Computed values

Q: What does PBE give for corundum-type In2O3 [R-3c] (+2% biaxial strain in the (0001) plane, other dimensions held)?
A: The E_strain is 11.58 meV/atom and the average of the two in-plane principal stresses (tension taken as positive) is 7.057 GPa.

Q: What does WC give for spinel CdAl₂S₄?
A: The volume is 19.2 Å3/atom.
Experiment gives CdAl2S4 (I-4) a volume of 22.82 Å³/atom (diffraction).

Task: estimate the r2SCAN result for a sheet of WSSe (-1.6% biaxial strain in its plane).
Answer: E_strain 8.969 meV/atom and mean in-plane 2D stress (positive = tensile) -2.962 N/m

Task: estimate the PBE result for MnFeCo [#107].
Answer: density of states N(E) averaged over approximately E_F ± 0.4 eV 1.411 states/eV per atom and max. atomic spin moment m_s 1.816 μ_B

Q: What does PBEsol give for SnSi₂O₆ [#5] (+1.5% biaxial strain in the (001) plane)?
A: The volume is 14.4 Å3/atom.

Task: estimate the Stillinger-Weber (force field) result for GaN (+2% uniaxial strain along [1-100]).
Answer: minimum optical phonon frequency ω_min at the Γ point (imaginary modes negative) 170.2 cm^-1

Q: What does PBE+D3(BJ) give for In₂B₄N₃P₃ [#38]?
A: The distance from indium to the furthest atom in its first coordination sphere is 2.211 Å.

Q: What does LDA give for ZnSiN2 [P-6m2]?
A: The formation energy per atom is 0.08 eV atom⁻¹.

Task: estimate the MACE-MPA-0 (machine-learned potential) result for Na₄IrO₄ [#87].
Answer: volume 13.9 Å3/atom

Q: What does PBE give for ZrGeSi₂O₈ [#6]?
A: The calculated energy gap is 1.55 eV.

Q: What does LDA give for L10-ordered FePd (at 1.5 GPa)?
A: The density of states N(E) averaged over approximately E_F ± 0.2 eV is 0.654 states/eV per atom, the average Fermi velocity is 4.689 10⁵ m/s, the spin polarization near E_F is -55.44 % and the max. atomic spin moment m_s is 2.806 μ_B.
Measurements on FePd (P4/mmm) at ambient pressure find an ordered moment of 3.01 μB (for Fe, extrapolated from room temperature to 0 K, by neutron diffraction).

Task: estimate the PBEsol result for VAlO3 [R32].
Answer: a 4.918 Å, cell length c 13.19 Å, ρ 4.542 g/cm³, mean NN distance 1.915 Å, minimum first-shell distance around V 1.957 Å and distance from vanadium to the furthest atom in its first coordination sphere 2.059 Å

Task: estimate the PBE+D3(BJ) result for W₃ReSe₈ [#187].
Answer: volume 19.7 Å3/atom

Q: What does r2SCAN+rVV10 give for TaWS₂Se₂ [#187] (at 2 GPa)?
A: The density of states N(E) averaged over approximately E_F ± 0.2 eV is 0.433 states/eV per atom.

Q: What does GW (G₀W₀@PBE) give for RuSe2 [Pa-3] (remark: doubtful: the gap is so narrow that the bands may be crossed or inverted)?
A: The calculated energy gap is 0.03 eV.
Experimentally, it has a band gap of 0.9 eV.

Q: What does PBEsol give for Ga2AlSb3 [P3m1] (-1% biaxial strain in the (10-10) plane)?
A: The minimum optical phonon frequency ω_min at the Γ point (imaginary modes negative) is 27.60 cm^-1.

Task: estimate the PET-MAD-S 1.6 (machine-learned potential) result for WTiRu2O8 [P2/m] (+0.75% uniaxial strain along [001]).
Answer: volume 10.7 Å3/atom

Q: What does PET-MAD-S 1.6 (machine-learned potential) give for ZrWGe₄ [#3] (+1% biaxial strain in the (001) plane)?
A: The E_strain is 3.141 meV/atom and the average of the two in-plane principal stresses (tension taken as positive) is 3.000 GPa.

Task: estimate the MACE-MPA-0 (machine-learned potential) result for ZrCuPb₂ [#129] (+3.6% biaxial strain in the (001) plane, other dimensions held).
Answer: E_strain 26.88 meV/atom and average of the two in-plane principal stresses (tension taken as positive) 4.592 GPa

Q: What does rev-vdW-DF2 give for SnMoS₄ [#187] (+1.2% biaxial strain in the (0001) plane)?
A: The a is 3.427 Å, the cell length c is 12.01 Å, the ρ is 4.663 g/cm³, the mean NN distance is 2.525 Å, the minimum first-shell distance around Sn is 2.571 Å and the distance from tin to the furthest atom in its first coordination sphere is 2.571 Å.

Task: estimate the PET-OMat-S (machine-learned potential) result for BaSrMo₂O₆ [#225].
Answer: volume 13.8 Å3/atom

Q: What does PBEsol give for LaAlO₃ [#74] (at 3 GPa)?
A: The m_e* is 0.61 m0.

Q: What does PBE give for CaVCo3B [P6/mmm]?
A: The magnetic moment per atom is 0.00 μ_B/atom.

Q: What does AM05 give for MgPb2TeO6 [Fm-3m] (+0.75% biaxial strain in the (001) plane) (remark: doubtful)?
A: The harmonic average of the effective mass of holes over crystal directions is 1.517 m0.

Q: What does PBEsol give for RuCoNiSi₆ [#156]?
A: The a is 3.823 Å, the cell length c is 9.518 Å, the ρ is 5.336 g/cm³ and the mean NN distance is 2.315 Å.

Q: What does HSE06@PBE give for HfGeO₄ [#119]?
A: The calculated direct band gap is 4.651 eV.

Q: What does PBE give for InCuNiSn [Pmn21]?
A: The calculated energy gap is 0.00 eV.

Task: estimate the PBE result for bcc Ta.
Answer: density of states N(E) averaged over approximately E_F ± 0.2 eV 1.354 states/eV per atom and average Fermi velocity 5.861 10⁵ m/s

Q: What does PBE give for pseudobrookite MgTi₂O₅ (+2% biaxial strain in the (100) plane) (remark: doubtful)?
A: The harmonic average of the effective mass of holes over crystal directions is 1.827 m0.

Task: estimate the PBEsol result for ordered Mg₀.₅Zn₀.₅O [#123] (-3% uniaxial strain along [110]).
Answer: E_strain 6.166 meV/atom and stress along the uniaxial loading direction (positive for tension) -7.046 GPa

Q: What does r2SCAN give for Sc₅GaN₆ [#164]?
A: The Debye temperature derived from elastic moduli is 805.8 K.

Q: What does CHGNet 0.3.0 (machine-learned potential) give for orthorhombic TiNiSi [#62]?
A: The volume is 13.3 Å3/atom.
Experiment gives TiNiSi (Pnma) a volume of 13.19 Å³/atom (diffraction).